First-principles data

## hexagonal LaBr3 (P63/m), point defect I_Br, site fraction 1/18
GW (G₀W₀@r²SCAN) results
calculated max. energy gap near EF: 5.637 eV
calculated HOMO-LUMO energy gap ΔEHL: 5.637 eV
lab value: undoped LaBr3 (P63/m): optical gap = 5.4 eV (10 K, synchrotron luminescence excitation spectra)

## Rb3NiO2, (100)-cut slab, thickness of about 9 Å, with substitution of the outermost Rb by Cs
r²SCAN results
total magnetic moment per atom: 0.17 μB/atom

## La3PAs2 (Immm), (001) slab, 12.9 Å thick film
WC results
density of states N(E) averaged over approximately EF ± 0.2 eV: 0.230 states/eV per atom

## Mo3VSe8 (P-6m2), point defect Cr_Mo (site 2 of 2), site fraction 1/9
r²SCAN+rVV10 results
remark: doubtful
density of states N(E) averaged over approximately EF ± 0.4 eV: 0.125 states/eV per atom
DOS spin polarization near EF: -26.65 %
net μ_spin per cell: 2.991 Bohr magnetons
maximum local spin moment: 1.754 Bohr magnetons

## Ta5MoMn2Ga4C4 (Cm), two dopants in close proximity
HSE06 results
remark: doubtful: it includes the strain energy of another functional's geometry
pair interaction energy (negative = attractive): 0.115 eV

## K2LiGaAs2 (Cmce), point defect Cd_Ga, site fraction 1/4
PET-OMat-S (machine-learned potential) results
substitution energy E_sub: 0.59 eV

## TiSiC2 (P-4m2), point defect P_C, doped with 3.12% phosphorus
HSE06 results
calculated max. energy gap near EF: 1.496 eV
calculated HOMO-LUMO energy gap ΔEHL: 0.000 eV

## PbS (P63/mmc)
PBEsol results
atomic volume: 26.1 Å^3/atom
lab value: PbS (Fm-3m): volume = 26.06 Å³/atom (250 K, diffraction)

## ordered In0.5Al0.5P0.5Sb0.5 (R3m), (11-20) slab, 6.3 Å thick film
r²SCAN+rVV10 results
IP: 5.21 eV

## VSnS2Se2 (P2/m), 2D sheet, 1 ML
vdW-DF-C09 results
calculated band gap Eg: 0.00 eV

## Mg15ReP8N24 (P1)
HSE06 results
calculated max. energy gap near EF: 2.079 eV
calculated HOMO-LUMO energy gap ΔEHL: 2.079 eV
maximum local spin moment: 1.549 Bohr magnetons

## Ga5N2P3 (Imm2), (100) slab, 5.4 Å thick film
HSEsol results
calculated minimum vertical band gap: 1.783 eV

## ordered Sb2Se0.5Te2.5 (Cm)
PBE0-1/3 results
calculated max. energy gap near EF: 1.190 eV
calculated HOMO-LUMO energy gap ΔEHL: 1.190 eV

## WPt3 (P63/mmc)
HSE06 results
density of states N(E) averaged over approximately EF ± 0.2 eV: 0.435 states/eV per atom

## SiO2 (C2), V substituting for Si (site 4 of 4), 25% V
r²SCAN results
calculated max. energy gap near EF: 2.725 eV
calculated HOMO-LUMO energy gap ΔEHL: 0.789 eV
lab value: undoped SiO2 (amorphous): band gap = 8.8 eV (photoconductivity threshold taken as the gap)

## Sc5MoN6 (C2/m), (010) slab, 9.3 Å thick film
HSE12s results
remark: doubtful: it includes the strain energy of another functional's geometry
specific surface energy: 2.70 J/m2

## LaPd4Sn2 (P42/mnm), (001) surface, 6.3 Å film
r²SCAN results
work function Φ: 3.82 eV

## ZrPdSb (Pnma), neutral Pd vacancy, 24-atom cell, from the pure elements
HSE06 results
remark: doubtful: it includes the strain energy of another functional's geometry
formation energy: 1.34 eV

## Pd2Al (I4/mmm), (110) slab, 14.5 Å thick film
r²SCAN-L results
work function Φ: 4.65 eV

## CaPtH4 (Immm), (100) slab, 3.9 Å thick film
r²SCAN results
IP: 6.26 eV

## Ti2In2N (R-3m), (11-20) slab, 7.8 Å thick film
AM05 results
work function Φ: 3.26 eV

## ordered Mg0.4Cd0.6S0.6Te0.4 (R3m), (11-20) slab, 4.3 Å thick film
SCAN+rVV10 results
remark: doubtful: it includes the strain energy of another functional's geometry
specific surface energy: 0.37 J/m2

## PdNi2Ag3In9 (P3m1), point defect V_Ni⁰ (next to 3 Ag and 8 In), 45-atom supercell, referenced to the pure elements
r²SCAN results
formation energy: 0.47 eV

## LuHf2In5 (Cmmm)
HSE06 results
density of states N(E) averaged over approximately EF ± 0.4 eV: 0.494 states/eV per atom
Lu3In5–Hf3In5 mixing energy (Cmmm endmembers as reference): 70.02 meV/atom

## Ga4Al2PAs5 (P1), neutral Al interstitial, 24-atom cell
HSE06 results
calculated max. energy gap near EF: 0.621 eV
calculated HOMO-LUMO energy gap ΔEHL: 0.000 eV

## La2PtCuGe4 (C2), point defect K_La (next to 4 Cu, 10 Ge and 1 Pt), site fraction 1/8
HSE06 results
substitution energy E_sub: 3.10 eV

## ordered Al0.2Sc0.8N (R-3m)
r²SCAN results
unit cell dimension a: 3.132 Å
lattice constant c: 38.23 Å

## AgCu2 (Cm), neutral Cu-on-Ag antisite (site 1 of 3), 36-atom cell, Cu-rich
r²SCAN results
formation energy: 0.36 eV

## KGdPdO3 (C2/m), (100) slab, 12.5 Å thick film
HSEsol results
total magnetic moment per atom: 1.17 μB/atom

## ZrFeNiSi2 (I-4m2), (100) surface, 3.7 Å film
PBEsol results
mean nearest-neighbour distance: 2.244 Å
height difference between the highest and lowest nuclei in the film: 3.263 Å
smallest interatomic separation: 2.182 Å

## Ti3SiO (Cmcm), (110) slab, 6.0 Å thick film
LDA results
density of states N(E) averaged over approximately EF ± 0.2 eV: 0.941 states/eV per atom

## Sn4Si3Ge5 (Cm)
r²SCAN results
E_form: 0.10 eV per atom